DFT results

Fe4NiGa2 in C2/m, monoclinic by SOGGA11 -> net magnetic moment 1.15 μB per atom
Cu2CdSiSSe3 in Cm, monoclinic, (010) surface plane, 11.9 Å slab by N12-SX -> ionization potential 5.94 eV
MoV4SSe9 in R3m, rhombohedral, neutral vacancy on the vanadium sublattice (v_V) (site 4 of 4), periodic cell with 45 atoms by rVV10 (remark: doubtful) -> net spin moment of the cell 8.523 μB
antiperovskite Sr3NBi, germanium-for-nitrogen substitution (Ge_N), 1 out of 7 by WC (remark: doubtful) -> net spin moment of the cell 0.175 μB, largest spin moment on one atom 0.077 μB
ZrPd12Bi3 in P4/mmm, neutral O interstitial, 32-atom cell by DFT (PBEsol) -> density of states within about 0.4 eV of the Fermi level 0.499 states/eV per atom
Sr3HfNb2O9 in P4/mmm, tetragonal by hybrid DFT (HSE06) -> density of states within about 0.4 eV of the Fermi level 0.146 states/eV per atom
CrSeBr in P3m1, trigonal, 2D slab, 2 ML by DFT (LDA) -> net magnetic moment 1.00 μB per atom
Pd2Au6Al in C2/m, monoclinic by DFT (PBEsol) -> formation energy -0.24 eV per atom
Sc2Te3 in Fddd, orthorhombic, (001) surface plane, 6.1 Å slab by r2SCAN+rVV10+SOC (remark: doubtful: it includes the strain energy of another functional's geometry) -> surface energy 0.55 J/m²
ordered Hf0.5Zr1.5Al in P-3m1, trigonal by hybrid DFT (HSE06) -> calculated band gap 0.00 eV
CeNiGa in P-62m, hexagonal, neutral vacancy on the gallium sublattice (V_Ga), 27-atom supercell, referenced to the pure elements by DFT (PBEsol) -> formation energy 2.59 eV
TiMoNi4Si9 in Cm, neutral Ni interstitial, 45-atom cell by hybrid DFT (HSE06) -> density of states within about 0.4 eV of the Fermi level 0.275 states/eV per atom
La2PdRh in Pm, monoclinic by hybrid DFT (HSE06) -> density of states within about 0.4 eV of the Fermi level 0.505 states/eV per atom, energy of mixing from LaRh and LaPd in the Cmcm structure -13.69 meV/atom
RbSrCl3 in Pnma, orthorhombic, (001) surface plane, 7.6 Å slab by DFT (PBEsol) -> electron affinity 2.02 eV
Na2H4BO4Cl in P4/nmm, tetragonal by SevenNet-l3i5 (machine-learned potential) -> volume 10.9 Å³ per atom [measured: volume 10.64 Å³/atom (diffraction)]
HfGe2BiO8 in I-4m2, tetragonal, (100) surface plane, 10.2 Å slab by r2SCAN+D3(BJ) -> surface energy 0.95 J/m²